* HfSc2SrO6 [Imm2], ε_biax = -0.75% in the (001) plane: GGA-PBEsol CBM effective mass 1.29 m_0
* La2Si2O7 [Fd-3m], -0.8% uniaxial strain along [001]: r²SCAN+rVV10 (remark: without LO-TO splitting) highest optical phonon frequency at Γ 685 cm⁻¹
* Ta2WC3 [C2/m], -0.5% biaxial strain in the (001) plane: PET-OMAD-S (machine-learned potential) volume per atom 10.7 Å³/atom
* NbTaLi2O6 [R-3], +3% [11-20] uniaxial strain: GGA-PBE volume per atom 11.0 Å³/atom
* Cd3SSeTe [P3m1]: GGA-PBE formation enthalpy -0.54 eV/atom
* WIrS [Pmn2_1]: PET-MAD-S 1.6 (machine-learned potential) (remark: doubtful: it relaxed to a cell whose proportions differ from the given one's by over 8%; without LO-TO splitting) highest optical phonon frequency at Γ 407 cm⁻¹
* Mo3TaS8 [P-6m2], +1.5% [0001] uniaxial strain: r²SCAN+D3(BJ) lattice parameter a 3.208 Å, lattice constant c 24.95 Å, crystal density 5.418 g/cc, nearest-neighbor distance averaged over all atoms 2.418 Å, distance from sulfur to the closest atom in its first coordination shell 2.410 Å, longest S bond length in the first coordination shell 2.440 Å
* MoFe6Sr4O16 [Fmm2]: r²SCAN total magnetic moment per atom 0.00 μB/atom
* AlTlO2 [Fd-3m]: HSE06@PBE calculated lowest direct band-gap energy E_dir 3.806 eV
* ordered GaSe0.75S0.25, 2D sheet, -0.5% equibiaxial in-plane strain: SCAN electron affinity (EA) 3.55 eV
* Fe7CuC2 [P4/mmm]: GGA-PBEsol total magnetic moment per atom 1.34 μB/atom
* InCsSe3 [P2_1/c]: r²SCAN+D3(BJ) CBM effective mass 0.50 m_0
* ordered GaP0.625As0.375 [Pm]: PBE+D3(BJ) formation enthalpy -0.35 eV/atom
* GaInPAs [P3m1], ε_biax = +0.5% in the (11-20) plane: PBE0@PBE calculated lowest direct band-gap energy E_dir 1.671 eV
* CaPbTe2 [P4/mmm]: GGA-PBE lattice parameter a 4.594 Å, lattice constant c 6.488 Å, crystal density 6.095 g/cc, nearest-neighbor distance averaged over all atoms 3.244 Å, distance from lead to the closest atom in its first coordination shell 3.244 Å, longest Pb bond length in the first coordination shell 3.248 Å
* Mg2ZnO3 [I4/mmm], -1.6% uniaxial strain along [100]: PBE0@PBE calculated band gap 5.05 eV
* MgKSb [P4/nmm], ε_biax = -3% in the (001) plane: rSCAN (remark: doubtful) direction-averaged hole mass m_h (harmonic mean) 0.519 m_0
* NiFe4 [R-3m]: r²SCAN total magnetic moment per atom 2.40 μB/atom [experiment: Fe0.8Ni0.2 (alloy): saturation moment per atom = 2.22 μB]
* Pt2Ge [P6_3/mmc], pressure: 1.5 GPa: PET-OMat-S (machine-learned potential) volume per atom 15.9 Å³/atom
* Co [Fm-3m]: GGA-PBEsol c12 198.0 GPa, c44 168.0 GPa, maximum site-projected spin moment 1.681 μB [experiment: C12 = 160 GPa (298 K), C44 = 92 GPa (298 K); Co (cubic close-packed (fcc), nanocrystalline, Fm-3m): ordered moment = 1.8 μB (film, 21.6 nm, for Co, 300 K, SQUID magnetometry)]
* Ni2OTe [P2_1/m]: GGA-PBE calculated band gap 0.00 eV
* ZrHfSrEuO6 [F-43m], pressure: 2 GPa: GGA-PBE volume per atom 14.1 Å³/atom
* Cd3In2O6 [R3m]: LDA formation enthalpy -1.60 eV/atom
* TiSiC2 [P3m1]: HSE calculated band gap 1.46 eV
* PbTiBr6 [R3]: MS2 direction-averaged hole mass m_h (harmonic mean) 1.396 m_0
* WVO5 [Pmm2], ε_biax = +1.5% in the (001) plane: GGA-PBE total magnetic moment per atom 0.09 μB/atom
* ordered HgS0.5Se0.5 [P3m1], ε_biax = -2% in the (0001) plane: GGA-PBE strain energy E_s 5.859 meV/atom, mean in-plane stress (negative in compression) -1.617 GPa
* half-Heusler FeTaSb [F-43m]: GGA-PBE direction-averaged hole mass m_h (harmonic mean) 0.957 m_0, G_VRH 90.08 GPa, Young's modulus (Voigt–Reuss–Hill average) 230.8 GPa, c11 326.0 GPa, c12 100.6 GPa
* gray antimony (Sb), +2% biaxial strain in (0001), no Poisson relaxation: MACE-MPA-0 (machine-learned potential) strain energy E_s 7.581 meV/atom, mean in-plane stress (negative in compression) 1.813 GPa
* TiAl2SrO6 [R32], pressure: 5 GPa: PBE+U CBM effective mass 1.23 m_0
* Al6Cu4NiRu [P2/m]: LDA formation enthalpy -0.26 eV/atom
* Zn2SnMgO4 [C2/m]: GGA-PBE formation enthalpy -1.43 eV/atom